Simulation summary

Ga₃Al in I4/mmm, tetragonal, under 8 GPa
functional: PET-OMat-S (machine-learned potential)
remark: without LO-TO splitting
highest phonon wavenumber at q = 0 (without LO–TO splitting): 231 1/cm

IrPdGe in P4/nmm, tetragonal
functional: PBE
remark: without LO-TO splitting
highest phonon wavenumber at q = 0 (without LO–TO splitting): 271 1/cm

Cs₂AgCuO₂ in C2/m, monoclinic
functional: PBEsol
remark: without LO-TO splitting
highest phonon wavenumber at q = 0 (without LO–TO splitting): 605 1/cm

NiAg in R-3m, +1% uniaxial strain along [0001]
functional: SevenNet-l3i5 (machine-learned potential)
remark: without LO-TO splitting
highest phonon wavenumber at q = 0 (without LO–TO splitting): 222 1/cm

TiO2 in Fm-3m, on the lattice of ZrO2
functional: PBE
remark: without LO-TO splitting
highest phonon wavenumber at q = 0 (without LO–TO splitting): 427 1/cm
lab value: unstrained TiO2 (rutile, P42/mnm): highest zone-centre phonon 826 cm⁻¹ (B2g, highest Raman-active mode)

Hf₂Zr₂C₃N in R-3m, rhombohedral
functional: PET-OMat-S (machine-learned potential)
remark: without LO-TO splitting
highest phonon wavenumber at q = 0 (without LO–TO splitting): 667 1/cm

MgCdZn₂Te₄ in P3m1, trigonal
functional: PBE
remark: without LO-TO splitting
highest phonon wavenumber at q = 0 (without LO–TO splitting): 263 1/cm

Ga2TeSe in R3m
functional: PBEsol+D3
remark: without LO-TO splitting
highest phonon wavenumber at q = 0 (without LO–TO splitting): 303 1/cm

RbMgScN2 in P-4m2
functional: LDA
remark: without LO-TO splitting
highest phonon wavenumber at q = 0 (without LO–TO splitting): 520 1/cm

B1 SrS, +2% [001] uniaxial strain
functional: WC
remark: without LO-TO splitting
highest phonon wavenumber at q = 0 (without LO–TO splitting): 197 1/cm
lab value: unstrained SrS (NaCl type, Fm-3m): zone-centre TO phonon 194 cm⁻¹

MoN in P6₃mc, hexagonal
functional: PBEsol
remark: without LO-TO splitting
highest phonon wavenumber at q = 0 (without LO–TO splitting): 734 1/cm

Ge₂Si in I-4m2, tetragonal, +2% (001) biaxial strain
functional: PBEsol
remark: without LO-TO splitting
highest phonon wavenumber at q = 0 (without LO–TO splitting): 389 1/cm

In₄S₅Se in C2, monoclinic, +0.5% [100] uniaxial strain
functional: PET-OMAD-S (machine-learned potential)
remark: without LO-TO splitting
highest phonon wavenumber at q = 0 (without LO–TO splitting): 326 1/cm

sulvanite Cu₃NbS₄ in P-43m, cubic, +2% [001] uniaxial strain
functional: LDA
remark: without LO-TO splitting
highest phonon wavenumber at q = 0 (without LO–TO splitting): 442 1/cm
lab value: unstrained Cu3NbS4 (P-43m): highest zone-centre phonon 440 cm⁻¹ (infrared reflectivity)

γ-GaSe
functional: PBE+D3(BJ)
remark: without LO-TO splitting
highest phonon wavenumber at q = 0 (without LO–TO splitting): 309 1/cm
lab value: highest zone-centre phonon 307.4 cm⁻¹ (γ, single crystal, 298 K, A1 mode, Raman scattering)

Ge₃Si₅ in Cm, monoclinic, -0.75% [100] uniaxial strain
functional: GFN1-xTB (tight binding)
remark: without LO-TO splitting
highest phonon wavenumber at q = 0 (without LO–TO splitting): 442 1/cm